DFT results

According to PET-MAD-S 1.6 (machine-learned potential), Ga2AlB3N2Sb4 [Cm] has a lowest zone-center optical phonon frequency (negative if imaginary) of 36.03 cm^-1. At the DFT-PBEsol level, InGaP₂ [Cmmm, No. 65] (external pressure of 1.5 GPa) (remark: doubtful) shows a total (electronic + ionic) dielectric constant of 12.2. At the r2SCAN+D4 level, Ba₄As₂HBr [R3̄m, No. 166] ((0001)-plane biaxial strain: +3%, cell clamped out of plane) shows an energy relative to the unstrained structure of 14.08 meV atom⁻¹ and a mean biaxial stress (tension positive) of 1.968 GPa. At the HISS level, LiFeI4 [I-4] (remark: not the ground state) shows a K0 of 4 GPa. According to DFT-PBEsol, Rb₂Te₅ [C2/m, No. 12] has a formation enthalpy of -0.52 eV atom⁻¹. According to PBEsol+DMFT, CsCl-type RuAl (-1.5% (110) biaxial strain) has a largest long-lived d-shell local moment in the paramagnetic state of 0.126 μ_B, a max. d-shell μ_inst of 1.399 μ_B and a QP mass enhancement of 1.196. At the DFT-PBEsol level, RbAgSeTe₂ [C2/c, No. 15] shows a volume per atom of 31.6 Å^3/atom. According to DFT-HSE06, chalcopyrite GaAlAs₂ has a theoretical direct gap Eg,dir of 2.111 eV. According to r2SCAN+SOC, WV₃C₄ [Pmm2, No. 25] has a volume per atom of 9.5 Å^3/atom. At the DFT-HSE06 level, Ta₂SiC [P6₃/mmc, No. 194] shows a formation enthalpy of -0.64 eV atom⁻¹. According to DFT-PBEsol, Ti3NbC [Pm-3m] has a volume per atom of 14.6 Å^3/atom. At the DFT-HSE06 level, InAlPSb [P4̄m2, No. 115] shows a theoretical direct gap Eg,dir of 0.866 eV. According to DFT-HSE06, chalcopyrite ZnSiAs2 [I-42d] has a theoretical direct gap Eg,dir of 1.804 eV. As measured, it has a smallest direct gap of 2.13 eV (chalcopyrite, 300 K, A transition, pseudodirect material). According to HISS, Pb₃Sn₂S₄Se [R3m, No. 160] ((0001)-plane biaxial strain: +1.6%, cell clamped out of plane) has a theoretical band gap of 0.65 eV. At the DFT-HSE06 level, GaBNAs [P3m1, No. 156] shows a volume per atom of 12.7 Å^3/atom. According to PBEsol+D3, ICl₃ [P1̄, No. 2] (external pressure of 4 GPa) has a volume per atom of 23.3 Å^3/atom. In experiments on ICl3 (P-1) at ambient pressure, the volume is 30.47 Å³/atom (diffraction). At the DFT-r2SCAN level, Ca₂HgF₆ [Immm, No. 71] ((001)-plane biaxial strain: +2.4%, cell clamped out of plane) (remark: without LO-TO splitting) shows a highest-frequency Γ mode without LO–TO splitting of 353 cm^-1. According to rVV10, Be₂Cl₃I [Cm, No. 8] has a shear modulus (VRH average) of 6.32 GPa, a polycrystalline Young's modulus (Hill) of 16.19 GPa and a VRH Poisson's ratio of 0.282. According to DFT-PBEsol, SrAlPt₂Sn [I4̄m2, No. 119] has an electron-phonon resistivity at 300 K of 14.1 μΩ·cm. According to PET-MAD-S 1.6 (machine-learned potential), Cu₂GaBSe₄ [I4̄, No. 82] has a K0 of 73 GPa. At the vdW-DF-cx level, TaCu₂ [Fmmm, No. 69] shows a formation enthalpy of 0.11 eV atom⁻¹. According to DFT-r2SCAN, akimotoite (MgSiO3) [R-3] (+4.5% uniaxial strain along [0001]) (remark: without LO-TO splitting) has a highest-frequency Γ mode without LO–TO splitting of 768 cm^-1. In the lab, unstrained MgSiO3 (R-3) shows a highest zone-centre phonon of 802 cm⁻¹ (powder, 293 K, Raman spectroscopy). According to Tersoff (force field), zinc-blende GaN [F-43m] (at 3 GPa) has a volume per atom of 11.2 Å^3/atom. In the lab, GaN (P63mc) at ambient pressure shows a volume of 11.52 Å³/atom (diffraction). According to DFT-HSE06, GaVO₄ [F4̄3m, No. 216] (same cell size and shape as AlVO₄) has a lowest zone-center optical phonon frequency (negative if imaginary) of -155.6 cm^-1.